Calculated properties

## ordered AgBTe1.5Se0.5 (space group C2, no. 5)
PBEsol results
heat of formation: 0.1 eV per atom

## ilmenite-type MgGeO3 (space group R-3), +1% uniaxial strain along [0001]
AK13 results
calculated smallest direct gap: 5.448 eV
lab value: unstrained MgGeO3 (Pbca): optical gap 5.68 eV (polycrystal, 295 K, diffuse reflectance)

## Y5RuAl4 (space group P4/mmm, no. 123), at the lattice parameters of Sc5RuAl4
r2SCAN results
electronic density of states near the Fermi level (within about 0.2 eV): 0.266 states/eV per atom

## Cu2ZnGeTe4 (space group I-42m, no. 121)
PET-MAD-S 1.6 (machine-learned potential) results
remark: without LO-TO splitting
ω_max(Γ): 219 1/cm

## ordered AgIn0.5Al0.5SSe (space group C2, no. 5)
PBEsol results
electron effective mass: 0.11 m_e

## HfZrN2O (space group I4mm, no. 107), uniaxial strain ε = +1.5% along [110]
r2SCAN results
mean transverse normal strain: -0.309 %

## LaHfPd2 (space group P4/mmm, no. 123)
MACE-MPA-0 (machine-learned potential) results
bulk modulus: 76 GPa

## MgPb3SnS5 (space group R3m, no. 160)
rVV10 results
remark: doubtful: it includes the strain energy of another functional's geometry
heat of formation: -0.8 eV per atom

## ordered ZnGe0.5Si0.5SbAs (space group C2, no. 5)
mBEEF results
heat of formation: -0.1 eV per atom

## Ca3In2Ga (space group Cmmm)
PET-MAD-S 1.6 (machine-learned potential) results
cell volume per atom: 27 Å^3/atom

## Sn3InO (space group Pm-3m, no. 221)
r2SCAN results
cell volume per atom: 23 Å^3/atom

## Sn2ZrF8 (space group C2/m), +2.4% biaxial strain in the (001) plane
HSE06 results
calculated smallest direct gap: 5.290 eV

## Te2Se (space group P6_3mc, no. 186), uniaxial [1-100] strain of +3%, laterally clamped
r2SCAN+D3(BJ) results
calculated energy band gap: 0.5 eV

## Pd8B3C (space group P422, no. 89), at the lattice parameters of Co8B3C
PBEsol results
electronic density of states near the Fermi level (within about 0.4 eV): 0.309 states/eV per atom

## chalcopyrite AgAlS2 (space group I-42d, no. 122), uniaxial strain ε = -1% along [001]
r2SCAN results
static εr: 8

## LuSc3GaN5 (space group R3m, no. 160)
PBEsol results
elastic stiffness constant C33: 417.6 GPa
elastic stiffness constant C44: 109.4 GPa
ν (Hill average): 0.251
longitudinal wave velocity of the polycrystalline aggregate: 7.471 km/s
polycrystalline transverse sound velocity: 4.306 km/s
Debye temperature from elastic wave velocities: 636.8 K

## hexagonal perovskite Ba5Ta4O15, uniaxial strain ε = -0.8% along [1-100]
HSE06 results
remark: without LO-TO splitting
ω_max(Γ): 881 1/cm

## MgSnO2 (space group I4mm, no. 107)
MS2 results
calculated smallest direct gap: 2.258 eV

## N (space group C2221), at 1 GPa
rVV10 results
lowest optical-branch frequency at the BZ center (negative for an imaginary mode): 51.06 1/cm

## Ca2RhLiN (space group P4/mmm, no. 123)
PBEsol+DMFT results
max. long-lived d moment (PM state): 0.044 Bohr magnetons
maximum instantaneous local moment of a d shell: 1.143 Bohr magnetons
quasiparticle mass enhancement 1/Z: 1.043

## ordered Ta0.5Nb0.5CoSi (space group P-4m2, no. 115), under biaxial strain of +0.75% in the (001) plane
WC results
cell volume per atom: 15 Å^3/atom

## Na2Ca2SbBi (space group P4mm, no. 99)
HSE06 results
calculated smallest direct gap: 1.527 eV

## TiGe3C4 (space group R3m, no. 160)
PBEsol results
lowest optical-branch frequency at the BZ center (negative for an imaginary mode): 97.93 1/cm
average high-frequency dielectric constant: 10.74
n_avg (long-wavelength limit, mean over directions): 3.277

## Ir6Zn3ZrAl2 (space group Immm, no. 71), under biaxial strain of +0.75% in the (100) plane
PBEsol results
remark: without LO-TO splitting
ω_max(Γ): 320 1/cm